DFT results

| compound | symmetry | case | method | result | expt. |
|---|---|---|---|---|---|
| orthorhombic AsSbSe3 | Pnma, no. 62 | - | rVV10 | a 12.66 Å; lattice parameter b 3.933 Å; c-axis length 10.98 Å | - |
| trigonal Al2AsSb | P3m1, no. 156 | - | PBEsol | a 4.176 Å; c-axis length 6.889 Å | - |
| tetragonal Ti4Nb3Al9 | P4/mmm, no. 123 | Zr replacing Ti (ZrTi) (site 3 of 3), 1 in 8 | r2SCAN | a 5.651 Å; c-axis length 8.204 Å; ⟨d_NN⟩ (dopant site, 12-fold coordination) 2.894 Å; ΔV_atom/V_atom 1.210 % | - |
| tetragonal MoGeSi | I4mm, no. 107 | - | PBE | a 3.278 Å; c-axis length 8.088 Å | - |
| hexagonal CsMnI3 | P6_3/mmc, no. 194 | - | PBE | a 8.379 Å; c-axis length 6.961 Å | a = 8.18, c = 6.95 Å (single crystal, X-ray diffraction) |
| monoclinic HfTiCSi | Pm, no. 6 | Ga replacing Si (GaSi) (6-fold site), 1 in 8 | PBEsol | a 4.803 Å; lattice parameter b 3.183 Å; c-axis length 7.388 Å; ⟨d_NN⟩ (dopant site, 6-fold coordination) 2.604 Å; ΔV_atom/V_atom 0.408 % | - |
| trigonal Sc2Ge2S5 | P-3m1, no. 164 | - | rev-vdW-DF2 | a 3.761 Å; c-axis length 15.18 Å; mass density 3.533 g/cc; mean distance to the closest neighbouring atom 2.597 Å; mean interlayer d-spacing 15.18 Å | - |
| tetragonal Ga4AlP2As3 | I-4m2, no. 119 | - | PBEsol | a 3.943 Å; c-axis length 27.84 Å; mass density 4.547 g/cc; mean distance to the closest neighbouring atom 2.402 Å; closest atom–atom distance 2.378 Å | - |
| tetragonal SnSiO4 | P-42_1m, no. 113 | - | LDA | a 4.436 Å; c-axis length 5.913 Å | - |
| tetragonal SnGeSi14 | P-42m, no. 111 | - | PBEsol | a 5.520 Å; c-axis length 11.04 Å | - |
| rhombohedral MgMnS3 | R-3, no. 148 | - | PBEsol | a 6.058 Å; c-axis length 16.57 Å | - |
| BaSrHfZrO6 | P4/mmm | - | PBEsol | a 4.143 Å; c-axis length 16.58 Å | - |
| TiCuSb | P63/mmc | - | PBE | a 4.526 Å; c-axis length 5.781 Å; mass density 7.552 g/cc; mean distance to the closest neighbouring atom 2.705 Å; closest atom–atom distance 2.613 Å | - |
| orthorhombic FePtNi2 | Cmmm, no. 65 | - | PBEsol | a 5.119 Å; lattice parameter b 7.149 Å; c-axis length 2.625 Å | - |
| wurtzite AlN | - | Mg replacing Al (MgAl), 1 in 18 | PBE | a 3.149 Å; c-axis length 5.017 Å; ⟨d_NN⟩ (dopant site, 4-fold coordination) 2.052 Å; ΔV_atom/V_atom 1.303 % | - |
| phenacite-type Ge3N4 | - | In replacing Ge (InGe), 1 in 12 | PBEsol | a 8.214 Å; c-axis length 3.127 Å; ⟨d_NN⟩ (dopant site, 4-fold coordination) 2.041 Å; ΔV_atom/V_atom 3.207 % | - |
| ZrNbF6 | Fm-3m | - | PBE | a 8.360 Å | - |
| ferroelectric NaNO2 | - | - | r2SCAN | a 3.457 Å; lattice parameter b 5.384 Å; c-axis length 5.496 Å; mass density 2.240 g/cc; mean distance to the closest neighbouring atom 1.556 Å; closest atom–atom distance 1.266 Å | a = 3.665, b = 5.358, c = 5.67 Å (diffraction, on the paper's own axes), density = 2.168 g/cm³ (β, 298 K) |
| rhombohedral Sb2SeTe2 | R3m, no. 160 | - | PBE+D3(BJ) | a 4.193 Å; c-axis length 29.09 Å | - |
| tetragonal GeSi3O8 | P-4, no. 81 | - | PBEsol | a 4.970 Å; c-axis length 7.433 Å | - |
| orthorhombic GeS | Pnma, no. 62 | - | rev-vdW-DF2 | a 10.58 Å; lattice parameter b 3.687 Å; c-axis length 4.287 Å; mass density 4.158 g/cc; mean distance to the closest neighbouring atom 2.462 Å; mean interlayer d-spacing 5.290 Å | a = 10.44, b = 3.65, c = 4.3 Å (diffraction, on the paper's own axes), density = 4.2 g/cm³ (orthorhombic, B16 type) |
| Nb2SSe3 | - | free-standing 2D crystal | PBEsol | a 3.383 Å; lattice parameter b 5.877 Å; mean distance to the closest neighbouring atom 2.512 Å; thickness t measured between outermost atomic centres 3.401 Å; mean nearest-neighbour (NN) distance of selenium for a coordination number of 3 2.593 Å | - |
| rutile VO2 | P4_2/mnm, no. 136 | under +2.4% of biaxial strain in the (001) plane | PBE | a 4.696 Å; c-axis length 2.805 Å | unstrained VO2 (rutile, P42/mnm): a = 4.556, c = 2.86 Å (high-temperature form) |
| orthorhombic SnO2 | Cmmm, no. 65 | under +1% of biaxial strain in the (110) plane | PBEsol | a 6.724 Å; lattice parameter b 6.801 Å; c-axis length 3.238 Å | - |